GaAl3N4 (#156), +1.5% uniaxial strain along [0001], other dimensions held; HSE06+BSE; n at 589 nm including e–h interaction 2.243
BaSrBiTaO6 (#8); LDA; calculated electronic band gap 2.38 eV
InYTe2 (#160); r2SCAN; average volume per atom 34.5 Å³/atom
D022 Ni3Al; PBEsol; enthalpy of formation -0.41 eV atom⁻¹; vs lab value: Ni3Al (Pm-3m): formation enthalpy -162 kJ/mol (solution calorimetry)